Computed values

orthorhombic Nb7Mo5 [No. 65], substitutional Ti on the Mo site (TiMo) (next to 4 Mo and 4 Nb), on 1 of 10 sublattice sites
functional: HISS
density of states within about 0.4 eV of the Fermi level: 0.749 states/eV per atom

MgTa2O6 [P42/mnm], Sc substituting for Ta, 1 in 8
functional: r²SCAN
substitution energy: 4.0 eV

AgCuF3 [Pnma], (100) surface, 11.1 Å film
functional: HSE
remark: doubtful
net moment: 0.2 μB/atom

(11-20) rhombohedral BaCuZn2 surface [No. 160], film thickness 8.6 Å
functional: r²SCAN
surface energy: 0.8 J/m2

orthorhombic K2BC3N3 [No. 43]
functional: r²SCAN+D3(BJ)-ATM
computed widest gap near the Fermi level: 3.924 eV
computed gap between filled and empty levels: 2.738 eV

(100) monoclinic Ni8Cu3 surface [No. 12], film thickness 3.8 Å
functional: r²SCAN
surface energy: 2.5 J/m2

(001) tetragonal ScTaGa surface [No. 129], film thickness 14.9 Å
functional: GGA-PBEsol
surface energy: 1.0 J/m2

(010) monoclinic Bi2AsS2 surface [No. 12], film thickness 4.0 Å
functional: HISS
ionization energy: 5.5 eV

monoclinic LaBS3 [No. 12]
functional: LDA
computed widest gap near the Fermi level: 1.840 eV
computed gap between filled and empty levels: 1.840 eV
lab value: LaBS3 (Pna21): band gap = 2.9 eV (powder, diffuse reflectance)

orthorhombic strontium tin oxide [No. 74], substitutional Ag on the Sn site (AgSn), 25% Ag substitution
functional: r²SCAN
computed widest gap near the Fermi level: 1.200 eV
computed gap between filled and empty levels: 0.000 eV
lab value: undoped SrSnO3 (perovskite, Pnma): optical gap = 4.06 eV

(11-20) trigonal CsYSnCl6 surface [No. 149], film thickness 7.2 Å
functional: LDA
remark: doubtful: it includes the strain energy of another functional's geometry
surface energy: 0.2 J/m2

hexagonal HfRh3Ge2 [No. 194]
functional: PET-MAD-S 1.6 (machine-learned potential)
elastic constant C44: 72.62 GPa
Poisson's ratio (Hill average): 0.333
longitudinal speed of sound in a polycrystal: 4.858 km/s
transverse speed of sound in a polycrystal: 2.429 km/s
elastic Debye temperature: 327.8 K

(10-10) hexagonal TaReSi surface [No. 189], film thickness 11.8 Å
functional: GGA-PBEsol
density of states within about 0.2 eV of the Fermi level: 0.403 states/eV per atom

TiAu2 [I4/mmm], Mg substituting for Ti, 11.1% Mg
functional: N12
density of states within about 0.4 eV of the Fermi level: 0.727 states/eV per atom
net spin moment of the cell: 0.001 μB
largest spin moment on one atom: 0.000 μB

rock-salt zinc monoxide [No. 225]
functional: MACE-MPA-0 (machine-learned potential)
energy of formation: -1.4 eV/atom
lab value: ZnO (P63mc): formation enthalpy = -83.17 kcal/mol (powder, 298 K, inactive, BET 0.5 m2/g)

Ti2As, (001) film, t ≈ 14 Å, outermost Ti atoms replaced with Zr
functional: LDA
work function: 3.6 eV

triclinic Sn3Ge9Si2 [No. 1], neutral Sn antisite on the Ge site (SnGe) (site 5 of 9), 28-atom cell, μi = μi(pure element)
functional: PET-OMat-S (machine-learned potential)
defect formation energy: 0.2 eV

(110) tetragonal Ti3Fe2Pd surface [No. 123], film thickness 4.1 Å
functional: r²SCAN
work function: 4.2 eV

Mo3Zn [Pm-3n], Cd substituting for Zn, 1 in 8
functional: r²SCAN+SOC
density of states within about 0.4 eV of the Fermi level: 0.657 states/eV per atom

L10 CoPt [P4/mmm]
functional: LDA
density of states within about 0.4 eV of the Fermi level: 1.310 states/eV per atom
spin polarisation near the Fermi level: -48.24 %
largest spin moment on one atom: 1.778 μB
lab value: ordered moment = 1.7 μB (for Co, on a powder)

Cd7SSe2Te4 [Cm], Hg substituting for Cd (site 4 of 7), 1 in 14
functional: GGA-PBEsol
substitution energy: 0.7 eV

CaCO3-IIIb [P-1]
functional: MACE-MPA-0 (machine-learned potential)
energy of formation: -2.4 eV/atom
lab value: CaCO3 (phase not stated): formation enthalpy = -1207.1 kJ/mol (298 K, polymorph not named, listed separately from calcite)

trigonal RuRh2 [No. 164], neutral Ru monovacancy (VRu), 27-atom supercell
functional: r²SCAN
density of states within about 0.4 eV of the Fermi level: 1.126 states/eV per atom

tetragonal IrIn8O8 [No. 139], substitutional Pb on the In site (PbIn) (site 2 of 2), on 1 of 16 sublattice sites
functional: r²SCAN
lattice constant a: 7.267 Å
lattice constant c: 10.29 Å
mean distance from the doped site to its 4 nearest neighbours: 2.297 Å
change in volume per atom: 0.614 %

(10-10) hexagonal Y3PtIn5 surface [No. 189], film thickness 12.8 Å
functional: HSEsol
density of states within about 0.2 eV of the Fermi level: 0.394 states/eV per atom

AlB2-type molybdenum diboride, substitutional F on the B site (FB), on 1 of 16 sublattice sites
functional: r²SCAN+SOC
substitution energy: 1.5 eV

fergusonite LaNbO4 [C2/c], Hf substituting for Nb, 1 in 4
functional: GGA-PBEsol
net spin moment of the cell: 0.903 μB
largest spin moment on one atom: 0.181 μB

tetragonal Ta2Ir5RuSi4 [No. 139]
functional: MACE-MPA-0 (machine-learned potential)
bulk modulus: 314 GPa

tetragonal Y2Rh5As2 [No. 123], substitutional Ag on the Rh site (AgRh) (14-fold site), on 1 of 20 sublattice sites
functional: N12
substitution energy: 0.2 eV

L21 MnFe2Al, substitutional Ni on the Mn site (NiMn), on 1 of 8 sublattice sites
functional: GGA-PBEsol
remark: not the ground state
density of states within about 0.4 eV of the Fermi level: 1.000 states/eV per atom
spin polarisation near the Fermi level: 56.18 %
net spin moment of the cell: 15.14 μB
largest spin moment on one atom: 2.165 μB

orthorhombic Ge5Si2C [No. 35], substitutional As on the C site (AsC), on 1 of 4 sublattice sites
functional: LDA
substitution energy: -2.0 eV

TiPt8, (100) film, t ≈ 8 Å, outermost Pt atoms replaced with Ni
functional: HSE
computed band gap: 0.0 eV